| Compound | Symmetry | System | Functional | Remark | Result | measured |
|---|---|---|---|---|---|---|
| Si$_3$Ge$_2$Sn | P3m1, trigonal | - | PBE | doubtful: it includes the strain energy of another functional's geometry | formation energy 0.1 eV per atom | - |
| ordered PbHf$_{0.5}$Ti$_{0.5}$O$_3$ | I4mm, tetragonal | Cu$_{Pb}$, 1/8 substitution | HSE06 | - | calculated widest gap near the Fermi level 3.288 eV; calculated gap between filled and empty levels 3.288 eV; net spin moment of the cell 1 μB; largest spin moment on one atom 0.687 μB | - |
| ordered Ge$_{0.5}$Si$_{2.5}$N$_4$ | I-4, tetragonal | neutral V$_{N}$ (next to 1 Ge and 2 Si), 28-atom host supercell, chemical potentials taken from the elemental phases | PET-OMat-S (machine-learned potential) | - | formation energy 3.6 eV | - |
| Co2NiSi6 | Immm | (110) surface, 9.2 Å film | MACE-MPA-0 (machine-learned potential) | - | surface energy 1.4 J/m² | - |
| Cs | - | film, in (110) orientation,, ~8 Å thick, outermost Cs replaced by Ba | PBE | - | calculated band gap 0.0 eV | - |
| BiSbSeTe$_2$ | R3m, rhombohedral | As$_{Se}$, 1/7 substitution | rSCAN | doubtful: it includes the strain energy of another functional's geometry | substitution energy 1.3 eV | - |
| ZrTaIr2Si2 | Pmn21 | (100) surface, 3.9 Å film | r2SCAN | - | calculated band gap 0.0 eV | - |
| MgZn$_2$ | Cmcm, orthorhombic | - | PET-OMat-S (machine-learned potential) | - | formation energy -0.1 eV per atom | MgZn2 (MgZn2 type (C14), P63/mmc): formation enthalpy -32.7 kJ/mol (298 K) |
| TiMn$_2$ Laves phase | - | Hf$_{Ti}$, dopant: Hf, 25% | LDA | - | density of states within about 0.4 eV of the Fermi level 1.290 states/eV per atom | - |
| (11-20) Li$_5$Mg surface | P-6m2, hexagonal | 4.6 Å thick | MEAM (force field) | - | surface energy 0.5 J/m² | - |
| InAlNSb | R3m | neutral In vacancy, 28-atom cell, from the pure elements | r2SCAN | - | formation energy 1.2 eV | - |
| Ga5InP5As | P1 | - | SevenNet-l3i5+D3(BJ) (machine-learned potential) | - | volume 22 Å³ per atom | - |
| (11-20) rosiaite-type CaSb$_2$O$_6$ surface | - | 8.0 Å thick | PBE | - | ionization energy 7.1 eV | - |
| (10-10) NiZnSn$_2$ surface | P-3m1, trigonal | 3.6 Å thick | PBEsol | - | density of states within about 0.2 eV of the Fermi level 0.679 states/eV per atom | - |
| GaAlO$_3$ | - | two-dimensional crystal | r2SCAN+rVV10 | doubtful | ionization energy 8.9 eV | - |
| (100) ordered Zr$_{0.5}$Ti$_{0.5}$Ge$_{0.5}$Si$_{1.5}$ surface | C2, monoclinic | 8.7 Å thick | PBEsol | - | work function 4.1 eV | - |
| ordered Ga$_{0.5}$Al$_{0.5}$P | Pmn2$_1$, orthorhombic | Cd$_{Ga}$, 25% Cd doping, +1.5% biaxial strain in the (001) plane | PBEsol | - | lattice constant a 3.916 Å; lattice constant b 7.831 Å; lattice constant c 5.477 Å; mean distance from the doped site to its 4 nearest neighbours 2.506 Å; change in volume per atom 1.956 % | - |
| YCu | - | film, in (110) orientation,, slab thickness of about 7 Å | PBEsol | - | density of states within about 0.2 eV of the Fermi level 0.882 states/eV per atom | - |
| SnGeO4 | I41/a | In substituting for Ge, 25% In | B3LYP | - | calculated widest gap near the Fermi level 1.892 eV; calculated gap between filled and empty levels 0.000 eV | - |
| In2Ga3P5 | Imm2 | - | PET-OMAD-S (machine-learned potential) | - | shear modulus (Hill average) 37.25 GPa; Young's modulus (Hill average) 95.29 GPa | - |
| hcp Ru | P63/mmc | (0001) surface, 8.5 Å film | PBEsol | - | work function 5.1 eV | work function 5.4 eV ((0001) face) |
| TaTiSe4 | P-6m2 | neutral Ti-on-Ta antisite, 24-atom cell | r2SCAN | - | density of states within about 0.4 eV of the Fermi level 0.475 states/eV per atom | - |
| NbWO$_4$ | P2$_1$/c, monoclinic | - | PBEsol | doubtful: it includes the strain energy of another functional's geometry | formation energy -2.0 eV per atom | - |
| (010) GeSiN$_2$O surface | Cc, monoclinic | 8.5 Å thick | PBE | - | ionization energy 6.6 eV | - |
| ordered Cd$_{0.4}$Zn$_{0.6}$Se$_{0.4}$Te$_{0.6}$ | R3m, rhombohedral | - | PBE | - | bulk modulus 43 GPa | - |
| (11-20) SrZn$_2$N$_2$ surface | P-3m1, trigonal | 7.1 Å thick | r2SCAN+D4 | - | electron affinity 2.8 eV | - |
| Zn$_2$SiO$_4$ | I-42d, tetragonal | Sb$_{Zn}$, 1/8 substitution | PBE | doubtful: the moment doesn't fit the electron count, so bands are partly filled on this k-mesh | net spin moment of the cell 0.833 μB; largest spin moment on one atom 0.231 μB | - |
| Sr$_2$Pt$_5$Cd$_5$ | Amm2, orthorhombic | Ba$_{Sr}$, dopant: Ba, 25% | PBEsol | - | density of states within about 0.4 eV of the Fermi level 0.409 states/eV per atom | - |
| ilmenite-type LiNbO$_3$ | R-3, rhombohedral | neutral V$_{Li}$, simulation box of 40 atoms | PBEsol | - | net spin moment of the cell 0.998 μB; largest spin moment on one atom 0.062 μB | - |
| (110) GaTaO$_4$ surface | I4$_1$/amd, tetragonal | 6.8 Å thick | PET-MAD-S 1.6 (machine-learned potential) | - | surface energy 1.2 J/m² | - |
| PbSn$_2$SSe$_2$ | P-3m1, trigonal | - | PET-OMat-S (machine-learned potential) | without LO-TO splitting | highest zone-center phonon 184 cm⁻¹ | - |
| (110) ordered Sn$_{0.25}$Si$_{0.25}$Ge$_{0.5}$ surface | I-42d, tetragonal | 8.3 Å layer with hydrogen surface passivation | PBE | - | ionization energy 4.6 eV | - |